{"compound": "hexagonal ordered Si0.5Ge0.5", "space_group": "P6_3/mmc", "method": "WC", "DOS within ~0.2 eV of EF [states/eV per atom]": 0.365, "⟨vF⟩ [10⁵ m/s]": 11.18, "relative total energy (P3m1 phase taken as zero) [meV per atom]": 265.4}
{"compound": "zinc-blende TiC", "space_group": "F-43m", "method": "rev-vdW-DF2", "volume per atom [Å^3/atom]": 13, "measured": "TiC (Fm-3m): volume = 10.13 Å³/atom (diffraction)"}
{"compound": "CdS", "space_group": "P63mc", "system": "on the lattice of CdSe", "method": "PET-MAD-S 1.6 (machine-learned potential)", "lowest optical-branch frequency at the BZ center (negative for an imaginary mode) [cm-1]": 53.42}
{"compound": "AuInF4", "space_group": "Cmmm", "method": "r2SCAN+D3(BJ)", "remark": "doubtful", "b [Å]": 7.997}
{"compound": "GaAl3AsSb3", "space_group": "Cm", "system": "-2% biaxial strain in the (100) plane", "method": "PBE+D3(BJ)", "directionally averaged hole effective mass (harmonic mean) [m₀]": 0.160}
{"compound": "trigonal ordered MoS0.5Te1.5", "space_group": "P-3m1", "system": "(0001) in-plane biaxial strain of -2.25%", "method": "rev-vdW-DF2", "volume per atom [Å^3/atom]": 23}
{"compound": "InGa3Sb4", "space_group": "Amm2", "method": "DFT (r2SCAN)", "volume per atom [Å^3/atom]": 30}
{"compound": "orthorhombic RuCoIrSi6", "space_group": "Imm2", "method": "DFT-LDA", "calculated Eg [eV]": 0.0}
{"compound": "tetragonal ordered AlP0.5Sb0.5", "space_group": "P4/mmm", "system": "at a pressure of 1.5 GPa", "method": "DFT (PBEsol)", "unit cell dimension a [Å]": 3.813, "c [Å]": 5.352, "volumetric mass density [g/cm^3]": 4.412, "average distance from each atom to its closest neighbor [Å]": 2.676, "shortest Al–X distance (X in the first shell) [Å]": 2.676, "maximum distance from Al to its first-shell neighbors [Å]": 2.696}
{"compound": "tetragonal GeSb2Te4", "space_group": "I-4m2", "method": "DFT (PBEsol)", "calculated Eg [eV]": 0.0}
{"compound": "orthorhombic ordered Ge0.25Si0.75", "space_group": "Pmm2", "system": "at a pressure of 4 GPa", "method": "DFT (r2SCAN)", "remark": "doubtful", "electron effective mass m* [m₀]": 0.33}
{"compound": "Co3Ni2Si10", "space_group": "C2/m", "system": "-1% uniaxial strain along [100]", "method": "DFT (r2SCAN)", "volume per atom [Å^3/atom]": 13}
{"compound": "AgInO2", "space_group": "P4/mmm", "method": "DFT (PBE)", "DOS within ~0.2 eV of EF [states/eV per atom]": 0.220, "⟨vF⟩ [10⁵ m/s]": 8.441}
{"compound": "tiemannite (HgSe)", "method": "revPBE+D3(BJ)", "volume per atom [Å^3/atom]": 29, "measured": "volume = 27.98 Å³/atom (diffraction)"}
{"compound": "tetragonal VFeNiSi", "space_group": "I-4m2", "system": "at a pressure of 4 GPa", "method": "DFT (PBE)", "volume per atom [Å^3/atom]": 11}
{"compound": "tetragonal Cr2CoPd", "space_group": "P4/mmm", "method": "DFT (PBE)", "remark": "doubtful", "volume per atom [Å^3/atom]": 12}